First-principles data

DFT (PBEsol) run on α-bismuth iron oxide (remark: not the ground state; doubtful) finished: volume per atom = 11.5 Å³/atom [observed: volume = 12.36 Å³/atom (296 K, diffraction)]
DFT (r2SCAN) run on titanium(III) nitride (TiN) in P63/mmc finished: volume per atom = 11.1 Å³/atom [observed: TiN (Fm-3m): volume = 9.49 Å³/atom (diffraction)]
MACE-MPA-0 (machine-learned potential) run on BAlN2 in Cm finished: volume per atom = 8.2 Å³/atom
vdW-DF-C09 run on Ta2ReRu in Fm-3m finished: volume per atom = 15.8 Å³/atom
PBE+D3(BJ) run on Sb2SeTe2 in C2/m finished: volume per atom = 29.0 Å³/atom [observed: Sb2SeTe2 (R-3m): volume = 30.32 Å³/atom (302 K, diffraction)]
rev-vdW-DF2 run on iron monoselenide (FeSe) in P4/nmm, under biaxial strain of -0.5% in the (001) plane (remark: doubtful) finished: volume per atom = 18.1 Å³/atom [observed: unstrained FeSe (P4/nmm): volume = 19.68 Å³/atom (293 K, diffraction)]
MACE-MPA-0 (machine-learned potential) run on CaSO4 in Cmcm finished: volume per atom = 14.6 Å³/atom [observed: volume = 12.73 Å³/atom (diffraction)]
PET-OMat-S (machine-learned potential) run on BeZn3Te4 in P3m1 finished: volume per atom = 27.8 Å³/atom
MACE-MPA-0 (machine-learned potential) run on HgPtO3 in Cmcm, at 4 GPa finished: volume per atom = 12.2 Å³/atom
CHGNet 0.3.0 (machine-learned potential) run on vacancy-ordered double perovskite Cs2PtCl6 in Fm-3m, -1.5% biaxial strain in the (001) plane finished: volume per atom = 31.3 Å³/atom [observed: unstrained Cs2PtCl6 (Fm-3m): volume = 29.41 Å³/atom (diffraction)]
SevenNet-l3i5 (machine-learned potential) run on ScGe2TaO6 in Fm-3m, at p = 4 GPa finished: volume per atom = 12.7 Å³/atom
MACE-MPA-0 (machine-learned potential) run on TiSiC2 in P63mc finished: volume per atom = 11.9 Å³/atom
MACE-MPA-0 (machine-learned potential) run on Ga2ZnSnO6 in P-6m2 finished: volume per atom = 12.0 Å³/atom
SevenNet-0 (machine-learned potential) run on AlB2-type titanium diboride, under biaxial strain of -3% in the (11-20) plane finished: volume per atom = 8.3 Å³/atom [observed: unstrained TiB2 (P6/mmm): volume = 8.59 Å³/atom (diffraction)]
DFT (PBEsol) run on La2CoTi3O10 in I-4m2 finished: volume per atom = 12.0 Å³/atom
SevenNet-0+D3(BJ) (machine-learned potential) run on Hf3S4Se2 in Cm, -1% biaxial strain in the (010) plane finished: volume per atom = 21.8 Å³/atom
DFT (r2SCAN) run on divanadium hydride (V2H) in C222, under biaxial strain of -2.4% in the (100) plane finished: volume per atom = 9.5 Å³/atom
DFT (LDA) run on CuFe7C2 in P4/mmm finished: volume per atom = 9.9 Å³/atom
Stillinger-Weber (force field) run on CdZn3Te4 in P3m1, +0.5% [0001] uniaxial strain finished: volume per atom = 29.8 Å³/atom
PBE+D3(BJ) run on MoSeS in P-3m1, +3.6% biaxial strain in the (0001) plane finished: volume per atom = 19.6 Å³/atom
DFT (PBEsol) run on TiSi2C2Sn in P3m1 finished: volume per atom = 14.2 Å³/atom
DFT (PBE) run on trigermanium tetranitride (Ge3N4) in I-43d finished: volume per atom = 11.6 Å³/atom
MACE-MPA-0 (machine-learned potential) run on delta-Al3Ni2 finished: volume per atom = 13.9 Å³/atom
DFT (PBEsol) run on Pb2WReO6 in Fm-3m finished: volume per atom = 12.6 Å³/atom
DFT (PBE) run on RuCoSi4 in P4/mmm finished: volume per atom = 13.9 Å³/atom
DFT (PBEsol) run on zinc blende ZnS finished: volume per atom = 19.2 Å³/atom [observed: volume = 19.84 Å³/atom (diffraction)]
DFT (PBEsol) run on MgZn3O4 in Pmm2, at p = 20 GPa finished: volume per atom = 10.6 Å³/atom
DFT (LDA) run on NbTaAl6 in C2/m finished: volume per atom = 15.2 Å³/atom
DFT (PBE) run on In3GaP4 in P-43m finished: volume per atom = 25.0 Å³/atom
DFT (PBEsol) run on ilmenite-type NiMnO3 in R-3 finished: volume per atom = 9.0 Å³/atom
RPBE run on Pb2ZrSnO6 in P4mm finished: volume per atom = 15.1 Å³/atom
SevenNet-l3i5+D3(BJ) (machine-learned potential) run on GeO2 in I41/amd finished: volume per atom = 10.7 Å³/atom [observed: GeO2 (P42/mnm): volume = 9.26 Å³/atom (diffraction)]